{"formula": "tetragonal Mo₂IrNiGe₂", "sg": "P-4m2, #115", "case": "(001) facet, 6.3 Å thick film", "xc": "PBEsol+DMFT", "largest lasting moment of a d shell in the paramagnet [μB]": 0.727, "largest instantaneous moment of a d shell [μB]": 1.915, "mass enhancement of the quasiparticles": 1.691}
{"formula": "Mo3Al2C", "sg": "P4132", "case": "Si substituting for Al, 1 in 8", "xc": "DFT (LDA)", "density of states within about 0.4 eV of the Fermi level [states/eV per atom]": 0.637}
{"formula": "tetragonal BaTa₂O₆", "sg": "P4/mmm, #123", "case": "neutral O-site vacancy (2-fold site), periodic cell with 36 atoms", "xc": "TASK", "remark": "doubtful: the moment doesn't fit the electron count, so bands are partly filled on this k-mesh", "net spin moment of the cell [μB]": 1.555, "largest spin moment on one atom [μB]": 0.268}
{"formula": "tetragonal TiTa₂Ge₂", "sg": "P4/mbm, #127", "xc": "PET-MAD-S 1.6 (machine-learned potential)", "lowest optical phonon at the zone centre (negative if imaginary) [cm⁻¹]": 96.95}
{"formula": "cubic ScPtAgIn", "sg": "F-43m, #216", "case": "(110) facet, 11.6 Å thick film", "xc": "r2SCAN+SOC", "remark": "doubtful", "density of states within about 0.2 eV of the Fermi level [states/eV per atom]": 0.488}
{"formula": "trigonal AgCu₃Al₆", "sg": "P3m1, #156", "xc": "DFT (LDA)", "density of states within about 0.4 eV of the Fermi level [states/eV per atom]": 0.289}
{"formula": "tetragonal Ir₄Ni", "sg": "I4/m, #87", "xc": "PET-OMat-S (machine-learned potential)", "volume [Å³/atom]": 13.9}
{"formula": "Y3PtIn5", "sg": "P-62m", "case": "(10-10) surface, 12.8 Å film", "xc": "DFT-r2SCAN", "calculated band gap [eV]": 0.00}
{"formula": "trigonal ordered Hf₀.₅Ti₄.₅Ge₃", "sg": "P312, #149", "case": "Al dopant on a Ge site, 1-in-12 replacement", "xc": "DFT-HSE06", "density of states within about 0.4 eV of the Fermi level [states/eV per atom]": 0.436}
{"formula": "tetragonal MoAl", "sg": "P4/nmm, #129", "xc": "HISS", "bulk modulus [GPa]": 193}
{"formula": "tetragonal Nb₄N₅", "sg": "I4/m, #87", "case": "(100) facet, 3.4 Å thick film", "xc": "DFT-HSE06", "density of states within about 0.2 eV of the Fermi level [states/eV per atom]": 0.224}
{"formula": "orthorhombic ZrSc₂RhCu₂Al₃", "sg": "Amm2, #38", "xc": "BLYP", "density of states within about 0.4 eV of the Fermi level [states/eV per atom]": 0.702}
{"formula": "monoclinic ordered Cd₀.₂₅Zn₀.₇₅S", "sg": "Cm, #8", "xc": "DFT-r2SCAN", "calculated band gap [eV]": 2.29, "lab value": "Cd0.25Zn0.75S (alloy, P63mc): band gap = 3.2 eV (film, optical absorption)"}
{"formula": "monoclinic Ag₂HgGeSe₂Te₂", "sg": "C2, #5", "xc": "N12", "calculated gap between filled and empty levels [eV]": 0.047}
{"formula": "orthorhombic YBO₂Se", "sg": "Cmc2₁, #36", "xc": "DFT-PBEsol", "mean electron mass [m_e]": 1.47}
{"formula": "rhombohedral Zr₂Ti₅N₇", "sg": "R-3m, #166", "case": "Pb dopant on a Ti site (site 3 of 3), 20% Pb substitution", "xc": "HISS", "density of states within about 0.4 eV of the Fermi level [states/eV per atom]": 0.179}
{"formula": "MgZn7S4Se4", "sg": "P3m1", "case": "neutral S vacancy (site 3 of 4), 48-atom cell", "xc": "r2SCAN+D3(BJ)", "calculated widest gap near the Fermi level [eV]": 1.867, "calculated gap between filled and empty levels [eV]": 1.867}
{"formula": "monoclinic ordered Zn₀.₅Cd₀.₂₅Hg₀.₂₅Te₀.₂₅Se₀.₇₅", "sg": "Cm, #8", "xc": "Stillinger-Weber (force field)", "volume [Å³/atom]": 26.7}
{"formula": "ScFeSi", "sg": "P4/nmm", "case": "(100) surface, 9.7 Å film", "xc": "DFT-r2SCAN", "remark": "doubtful", "surface energy [J/m2]": 1.85}
{"formula": "orthorhombic TaCo", "sg": "Cmcm, #63", "case": "(110) facet, 8.5 Å thick film", "xc": "DFT-r2SCAN", "surface energy [J/m2]": 2.78}
{"formula": "HfTaFe4", "sg": "F-43m", "xc": "DFT-PBEsol", "bulk modulus [GPa]": 204}
{"formula": "trigonal CdCo₂F₆", "sg": "P-31m, #162", "case": "(10-10) facet, 4.5 Å thick film", "xc": "DFT-PBEsol", "calculated band gap [eV]": 0.20}
{"formula": "Ba2SnBiO6", "sg": "Fm-3m", "case": "Pb substituting for Bi, 1 in 4", "xc": "AM05", "remark": "doubtful: it includes the strain energy of another functional's geometry", "substitution energy [eV]": 0.41}
{"formula": "tetragonal SrAuBi₂", "sg": "P4/nmm, #129", "xc": "vdW-DF3-opt1", "density of states within about 0.2 eV of the Fermi level [states/eV per atom]": 0.559}
{"formula": "rhombohedral Ba₂LaRuO₆", "sg": "R-3, #148", "case": "neutral La-on-Ba antisite defect, periodic cell with 30 atoms", "xc": "DFT-r2SCAN", "remark": "not the ground state", "mean outward shift of the defect site's first shell of neighbours [Å]": -0.176, "largest shift of a host atom [Å]": 0.361}
{"formula": "tetragonal SrLa₂S₂F₄", "sg": "I4/mmm, #139", "case": "(100) facet, 8.0 Å thick film", "xc": "DFT-r2SCAN", "surface energy [J/m2]": 0.78}
{"formula": "SrMgBiI", "sg": "R-3m", "case": "sheet, 1 layer", "xc": "HISS", "electron affinity [eV]": 3.40}
{"formula": "orthorhombic HfSn₂SiO₈", "sg": "Immm, #71", "xc": "DFT-PBEsol", "energy of formation [eV/atom]": -2.40}
{"formula": "SrTl₃", "case": "(111) film, about 8 Å thick, with barium in place of the outermost strontium", "xc": "LDA+SOC", "remark": "doubtful: the k-mesh, or the interpolation on it, may be too coarse", "density of states within about 0.2 eV of the Fermi level [states/eV per atom]": 0.619}
{"formula": "rhombohedral VMoF₆", "sg": "R-3, #148", "case": "(10-10) facet, 4.5 Å thick film", "xc": "HISS", "electron affinity [eV]": 5.16}
{"formula": "tetragonal Ga₅Al₂PAs₆", "sg": "I-4m2, #119", "case": "Sb dopant on an As site (site 2 of 3), 1-in-12 replacement", "xc": "DFT-PBEsol", "substitution energy [eV]": 0.61}
{"formula": "trigonal TiPtS₄", "sg": "P-3m1, #164", "case": "Ta dopant on a Ti site, 1-in-4 replacement", "xc": "PET-OMat-S (machine-learned potential)", "remark": "doubtful: it includes the strain energy of another functional's geometry", "substitution energy [eV]": 0.61}